Computed values

Rb2Pt(H2O2)(CN)4 in C2/c
functional: DFT (r2SCAN)
cell volume per atom: 17 Å³ per atom

Y₂MgRu₃ in P6₃/mmc
functional: DFT (r2SCAN)
cell volume per atom: 19 Å³ per atom

Mn₂HfF₈ in C2/m
functional: r2SCAN+U
cell volume per atom: 13 Å³ per atom

CsSc(HPO₄)₂ in P2₁/c
functional: DFT (r2SCAN)
cell volume per atom: 13 Å³ per atom
experimental value: volume = 12.88 Å³/atom (295 K, diffraction)